First-principles data

r2SCAN+D3 run on pyrite iron disulfide in Pa-3 finished: optical permittivity ε_opt = 15.1 [experimental value: electronic permittivity 21.32 (infrared reflectivity oscillator fit)]
PBE0 run on Li3NiCoMnO6 in C2 (remark: the highest polar mode's) finished: TO(Γ) frequency = 634 cm-1
r2SCAN0 run on CeSn3 in Pm-3m finished: heat of formation = -0.6 eV/atom [experimental value: formation enthalpy -234.4 kJ/mol (powder, direct calorimetry)]
DFT (PBE) run on Er3Al5O12 garnet finished: heat of formation = -3.3 eV/atom
BEEF-vdW run on Sr-122 in I4/mmm (remark: without LO-TO splitting) finished: maximum zone-center phonon frequency (no LO-TO splitting) = 260 cm-1 [experimental value: highest zone-centre phonon 264 cm⁻¹ (tetragonal ThCr2Si2 type, 300 K, polarized Raman scattering)]
DFT (r2SCAN) run on LaNi12B6 in Cmc21 finished: atomic volume = 10 Å3/atom [experimental value: volume 10.37 Å³/atom (diffraction)]
revPBE+D3 run on NbIr in P4/mmm finished: modulus of elasticity in shear (isotropic) = 126 GPa, aggregate Young's modulus = 330 GPa, isotropic transverse contraction ratio = 0.310, elastic stiffness constant C11 = 493 GPa, elastic stiffness constant C12 = 138 GPa, elastic stiffness constant C13 = 213 GPa [experimental value: Young's modulus 268 GPa (L1_0)]
SCAN run on holmium diboride in P6/mmm finished: unit-cell parameter a = 3.263 Å, lattice constant c = 3.818 Å [experimental value: a = 3.279, c = 3.811 Å (AlB2 type, high-pressure synthesis)]
DFT (r2SCAN) run on rocksalt lanthanum monosulfide (remark: without LO-TO splitting) finished: maximum zone-center phonon frequency (no LO-TO splitting) = 258 cm-1
RPBE run on layered lithium cobalt oxide finished: compression modulus = 136 GPa [experimental value: bulk modulus 141 GPa (layered rhombohedral (O3), powder, 300 K, high-pressure synchrotron XRD)]
G0W0@r2SCAN, plus r2SCAN's shift by spin-orbit coupling run on beta-lithium gallate, structure from r2SCAN relaxation finished: theoretical E_gap = 6.2 eV [experimental value: band gap 5.2 eV]
optB88-vdW run on Heusler Mn2VAl finished: spin moment at the Mn site = 1.35 Bohr magnetons, spin moment at the V site = 0.70 Bohr magnetons [experimental value: ordered moment 1.5 μB (for Mn, give or take 0.3, by neutron diffraction), ordered moment 0.9 μB (for V, by neutron diffraction)]
DFT (r2SCAN) run on α-MnMoO4 in C2/m finished: atomic volume = 14 Å3/atom [experimental value: volume 14.23 Å³/atom (diffraction)]
revTPSS run on baryte (barium sulfate) finished: elastic stiffness constant C33 = 100 GPa, elastic stiffness constant C44 = 3.5 GPa, elastic stiffness constant C66 = 21.0 GPa
revTPSS run on C15 lanthanum dialuminide finished: unit-cell parameter a = 8.078 Å [experimental value: a = 8.12 Å (Cu2Mg type (C15))]
DFT (PBEsol) run on C15 ZrZn2 in Fd-3m finished: net magnetization = 0.3 μB per atom [experimental value: saturation moment per atom 0.0567 μB (cubic Laves C15, extrapolated to zero temperature and zero field)]
rev-vdW-DF2 run on Cs2PdSe8 in I41/acd finished: heat of formation = -0.5 eV/atom
r2SCAN0 run on trirutile cobalt tantalate finished: heat of formation = -2.9 eV/atom
RPBE run on orthorhombic lanthanum gallate in Pnma finished: modulus of elasticity in shear (isotropic) = 70.2 GPa, aggregate Young's modulus = 181 GPa, isotropic transverse contraction ratio = 0.287, elastic stiffness constant C11 = 201 GPa, elastic stiffness constant C12 = 94.8 GPa, elastic stiffness constant C13 = 90.9 GPa
AM05 run on Eu in Im-3m finished: elastic stiffness constant C33 = 20.2 GPa, elastic stiffness constant C44 = 19.8 GPa, elastic stiffness constant C66 = 19.8 GPa
OFR2 run on C15 CaAl2 finished: heat of formation = -0.4 eV/atom [experimental value: formation enthalpy -100 kJ/mol]
revPBE+D3 run on orthorhombic α-copper(I) thiocyanate finished: atomic volume = 16 Å3/atom [experimental value: volume 16.53 Å³/atom (diffraction)]
r2SCAN+D3 run on LaPt in Cmcm finished: atomic volume = 25 Å3/atom
B3LYP run on B2 RhGa in Pm-3m finished: unit-cell parameter a = 3.048 Å [experimental value: a = 3.006 Å (B2)]
PBE+D3 run on indium vanadate in Cmcm finished: compression modulus = 79 GPa [experimental value: bulk modulus 69 GPa (powder, synchrotron X-ray diffraction in a diamond-anvil cell)]
DFT (PBEsol) run on PrNi5 in P6/mmm (remark: 4f moments left out) finished: net magnetization = 0.2 μB per atom
r2SCANh run on A15 V3Sn in Pm-3n (remark: in its own antiferromagnetic order) finished: net magnetization = 0.0 μB per atom
DFT (PBEsol) run on dhcp La in P63/mmc finished: compression modulus = 27 GPa [experimental value: bulk modulus 27.9 GPa (α, dhcp)]
rev-vdW-DF2 run on zinc-blende CdSe in F-43m finished: compression modulus = 48 GPa [experimental value: CdSe (P63mc): bulk modulus 53 GPa]
vdW-DF2 run on KBO2 in R-3c finished: heat of formation = -2.6 eV/atom [experimental value: formation enthalpy -981.6 kJ/mol (298.15 K)]
HLE17 run on rock-salt YbSe in Fm-3m, on the r2SCAN+rVV10 structure finished: theoretical E_gap = 1.1 eV [experimental value: band gap 1.45 eV (upper end of a quoted experimental range)]
r2SCAN+rVV10 run on avicennite (thallium(III) oxide) finished: unit-cell parameter a = 10.564 Å [experimental value: a = 10.59 Å (D5_3 (bixbyite type), diffraction)]